1. V2W (space group I4/mmm), on the lattice of Ta2W: r2SCAN meta-GGA (remark: without LO-TO splitting) highest Γ-point phonon frequency 195 1/cm
2. In$_{4}$GeS$_{3}$ (space group No. 139), ε_[100] = +2%, uniaxial: DFT (PBEsol) (remark: without LO-TO splitting) highest Γ-point phonon frequency 215 1/cm
3. rhombohedral graphite (C) (space group R-3m), +3.38% shear strain between [1-100] and [11-20]: rVV10 (remark: without LO-TO splitting) highest Γ-point phonon frequency 1565 1/cm; vs experiment: unstrained C (diamond, Fd-3m): highest zone-centre phonon 1332 cm⁻¹ (single crystal, Raman)
4. CoPt2Ni (space group P4/mmm): MACE-MPA-0 (machine-learned potential) (remark: without LO-TO splitting) highest Γ-point phonon frequency 211 1/cm
5. Mg$_{2}$AsH (space group No. 166): DFT (PBEsol) (remark: without LO-TO splitting) highest Γ-point phonon frequency 1688 1/cm
6. AgCuCdSnTe$_{4}$ (space group No. 82): r2SCAN meta-GGA (remark: without LO-TO splitting) highest Γ-point phonon frequency 182 1/cm
7. infinite-layer SrCuO$_{2}$: PET-OMAD-S (machine-learned potential) (remark: without LO-TO splitting) highest Γ-point phonon frequency 507 1/cm; vs experiment: SrCuO2 (Cmcm): highest zone-centre phonon 580 cm⁻¹ (single crystal, polarized far-infrared reflectivity fit)
8. ZnPbF$_{6}$ (space group No. 148), ε_[1$\bar{1}$00] = +3%, uniaxial: SOGGA (remark: without LO-TO splitting) highest Γ-point phonon frequency 524 1/cm